Simulation summary

Crystal & Symmetry & Case & observed & Theory & Remark & Result \\
\hline
β-tin selenide & - & - & - & r2SCAN with spin-orbit coupling & - & E$_{inv}$ (r2SCAN, negative for inverted bands) 1.44 eV \\
Zr3Cd & P4/mmm & - & - & DFT (r2SCAN) & - & net magnetization 0.00 μB per atom \\
Li2YSbS4 & C2 & - & - & r2SCAN with spin-orbit coupling & - & CB-edge spin splitting Δ$_c$ from r2SCAN 206 meV; fraction of the valence-band-edge spin texture along a single axis (r2SCAN) 95 %; r²SCAN spin-splitting energy ΔE at the VBM 54 meV; r²SCAN linear spin-splitting constant α$_{CBM}$ 2.61 eV Å; r²SCAN linear spin-splitting constant α$_{VBM}$ 1.32 eV Å \\
monoclinic YNdSbTe$_3$ & Pm & - & - & r2SCAN+rVV10 & - & cell volume per atom 29.3 Å3/atom \\
CsCl-type RuZr & - & - & - & DFT (r2SCAN) & - & logarithmic average phonon frequency ω$_{log}$ in r2SCAN 20.8 meV; λ⟨ω²⟩ (r2SCAN) 77 meV² \\
hexagonal PdSrSb & P6$_3$/mmc & - & - & DFT (r2SCAN) & - & ρ(300 K) for 8 nm × 8 nm wire from r2SCAN 32.6 micro-ohm cm \\
rhombohedral PtBa$_2$Te & R$\bar{3}$m & - & - & r2SCAN+rVV10 & - & lowest optic-mode frequency ω$_{opt}$,min 59 1/cm; frequency of the highest optical mode at the Γ point (LO–TO splitting included) 140 1/cm \\
rhombohedral Mo$_2$PbTl$_2$O$_8$ & R$\bar{3}$m & - & - & hybrid DFT (HSE06) & - & calculated VBM–CBM gap 4.17 eV \\
monoclinic FeNi$_4$Li$_4$O$_9$ & C2/m & - & - & r2SCAN+U & - & r2SCAN+U lattice heat capacity per unit volume at 298 K in the harmonic approximation 3.77 MJ/(m³·K) \\
tetragonal ZnCuNi & I4mm & - & - & DFT-PBEsol & - & E$_f$ -0.12 eV per atom \\
tetragonal Ti$_2$BiKO$_6$ & P4mm & - & - & DFT (r2SCAN) & - & cell volume per atom 12.7 Å3/atom \\
NaH & Fm-3m & - & volume 14.53 Å³/atom (diffraction) & DFT (r2SCAN) & - & cell volume per atom 13.8 Å3/atom \\
NaBa3SnSb & Pmn21 & - & - & hybrid DFT (HSE06) & - & calculated VBM–CBM gap 0.52 eV \\
orthorhombic NiTiAs & Pnma & - & - & DFT (r2SCAN) & - & net magnetization 0.00 μB per atom \\
tetragonal TlMn$_2$AsSe & I4mm & - & - & DFT (r2SCAN) & - & conduction-band density of states effective mass 3.54 m₀; electron effective mass in the lightest direction 1.55 m₀; electron effective mass in the heaviest direction 2.15 m₀; splitting between the lowest and next conduction bands at the conduction band minimum 0.53 eV; hole DOS mass 2.25 m₀; lowest hole effective mass in any crystal direction 0.85 m₀ \\
Ruddlesden-Popper barium orthostannate & I4/mmm & - & - & a calculation of effective masses (r2SCAN on HSE06's structure, without spin-orbit coupling) & - & direction-averaged hole mass 2.19 m₀; conduction-band density of states effective mass 0.40 m₀; electron effective mass in the lightest direction 0.40 m₀; electron effective mass in the heaviest direction 0.42 m₀; splitting between the lowest and next conduction bands at the conduction band minimum 1.29 eV; hole DOS mass 5.68 m₀ \\
rhombohedral La$_2$CaSi$_2$Te$_2$ & R$\bar{3}$m & - & - & phonons alone in r2SCAN, at 300 K & - & electronic mean free path ℓ at T = 300 K calculated with r²SCAN 5.6 nm \\
HgZn3Se4 & P-43m & - & - & DFT (r2SCAN) & - & dimensionless Fröhlich parameter α (electrons) 0.41; E$_b$ of the large electron polaron 8.8 meV; Fröhlich polaron coupling constant α$_h$ of valence-band holes 1.15; E$_b$ of the large hole polaron 25.2 meV; average energy of the polar LO modes 22 meV; electronic dielectric constant used for the polaron calculation 7.47 \\
orthorhombic antimony selenoiodide & Pnma & - & - & r2SCAN, of the electrons alone & - & RI 3.128; birefringence Δn 0.919 \\
ScSe2S & Cmcm & - & - & r2SCAN, for the best-conducting or the mean polarisation & - & energy ħω_pl of the lowest plasma resonance (highest-conductivity or mean polarisation) 19.67 eV \\
A15 GaNb$_3$ & Pm$\bar{3}$n & - & band gap 0 eV (a metal, no gap) & DFT-PBE & - & calculated VBM–CBM gap 0.00 eV \\
rhombohedral CuLi$_4$Cl$_5$ & R3m & - & - & r2SCAN+rVV10 & or more & m$_h$* along the heaviest direction 50 m₀ \\
monoclinic niobium tetrachloride & C2/m & start: r²SCAN & - & G0W0@r2SCAN & - & smallest direct quasiparticle gap from G0W0 on top of r2SCAN 2.64 eV; r2SCAN-based G0W0 direct–fundamental gap difference 0.01 eV \\
hexagonal HgIr$_2$Te & P$\bar{6}$m2 & - & - & r2SCAN+rVV10 & - & calculated VBM–CBM gap 0.00 eV \\
orthorhombic TaUCsO$_6$ & Pnma & temperature: 300 & - & DFT (r2SCAN) & - & largest principal value of the r2SCAN BTE lattice thermal conductivity tensor at 300 K 1.40 W/m-K; average lattice thermal conductivity κ$_L$ at 300 K without isotope scattering (Boltzmann transport equation, r2SCAN) 1.37 W/m-K; τ$_{4ph}$⁻¹/τ$_{tot}$⁻¹ for heat-carrying modes (r2SCAN-BTE, T = 300 K) 13 %; phonon mean free path at which the normalized cumulative κ$_L$ reaches 0.5 (BTE with r2SCAN, T = 300 K) 3.5 nm \\
cubic Cs$_6$OSe$_2$ & Fm$\bar{3}$m & - & - & HSE06+D3 & - & E$_f$ -1.24 eV per atom \\
TiBH & Cmcm & - & - & DFT (r2SCAN) & - & cell volume per atom 7.9 Å3/atom \\
cubic ordered LiMg$_{0.5}$Hg$_{0.5}$ & Fm$\bar{3}$m & - & - & phonons alone in r2SCAN, at 300 K & - & electronic mean free path ℓ at T = 300 K calculated with r²SCAN 10.0 nm \\
monoclinic ZnLiBO$_3$ & C2/c & - & - & DFT (r2SCAN) & - & net magnetization 0.00 μB per atom \\
monoclinic SnYSbO$_6$ & P2$_1$/c & - & - & hybrid DFT (HSE06) & - & E$_f$ -2.15 eV per atom \\
cubic SrK$_6$O$_4$ & P$\bar{4}$3m & - & - & hybrid DFT (HSE06) & - & calculated smallest direct gap 3.09 eV \\
rhombohedral BaNaH$_3$ & R$\bar{3}$c & - & - & DFT (r2SCAN) & - & density ρ 3.43 g/cc; signed distance to the hull of all other phases (positive above) 24 meV atom⁻¹; atomisation energy per atom 2.50 eV per atom \\